First-principles data

Compound  Symmetry  System  Theory  Remark  V/N [Å³/atom]  expt.
tetragonal Pb4GeSe2Te3  I4mm, #107  -  r2SCAN  -  31.9  -
orthorhombic Ni4Zr2HfGe4  Immm, #71  -  HISS  -  14.7  -
wakefieldite (VYO4)  -  -1% (100) biaxial strain  PBEsol  -  12.9  unstrained VYO4 (I41/amd): volume 13.28 Å³/atom (diffraction)
rhombohedral SnCd4Se2Te3  R3m, #160  -  r2SCAN  -  26.7  -
tetragonal Hg3S2Se  P-4m2, #115  -  r2SCAN  -  27.3  -
monoclinic Bi4SeSTe4  Pm, #6  -  HSE06+D3  -  32.5  -
tetragonal Sn2PdLu  P4/nmm, #129  -  PET-OMat-S (machine-learned potential)  -  22.6  -
orthorhombic NiCrW  Imma, #74  +2% (010) biaxial strain  optPBE-vdW  -  13.0  -
In2Ga2STe5  Cm  -  PET-OMAD-S (machine-learned potential)  -  31.0  -
rhombohedral Zn6CdSe7  R3m, #160  +0.75% (0001) biaxial strain  PBEsol  -  23.3  -
rhombohedral ordered Sn0.5Ge0.25Si0.25  R3m, #160  -  r2SCAN  -  28.1  -
trigonal TiMo2S2Se4  P-3m1, #164  -  rev-vdW-DF2  -  19.6  -
monoclinic SeO4  C2/c, #15  -  LDA  not the ground state; doubtful: it relaxed to a cell whose proportions differ from the given one's by over 8%  14.5  -
tetragonal CuSrTeF  P4/nmm, #129  -  PBEsol+D3  -  19.6  -
monoclinic Cd3PbS4  Pm, #6  +0.75% (001) biaxial strain  HSE06  -  27.7  -
rhombohedral Al4GaP4Sb  R3m, #160  -  PET-OMAD-S (machine-learned potential)  -  21.9  -
orthorhombic TaTiGe2Si2  F222, #22  -  r2SCAN  -  15.0  -
cubic BiIn3Ag12  Im-3m, #229  -  r2SCAN  -  18.9  -
monoclinic VCsAs2O7  C2, #5  +4.5% (010) biaxial strain  PBEsol  -  20.0  -
monoclinic C6HF5O  Cc, #9  -1% strain applied along the [100] axis  r2SCAN+D3(BJ)  -  11.0  unstrained C6HF5O (Cc): volume 12.02 Å³/atom (292 K, diffraction)
triclinic C14H10In2Cl4O4  P-1, #2  -  LDA  -  12.0  -
tetragonal Pb4MgSSe4  I4/m, #87  +1% (001) biaxial strain  SG4  -  26.7  -
tetragonal Sc2Cu2YTe2O4  I4/mmm, #139  -  rev-vdW-DF2  -  16.4  -
tetragonal ZnAuY4  P4/mmm, #123  +2.4% (001) biaxial strain  r2SCAN  -  27.5  -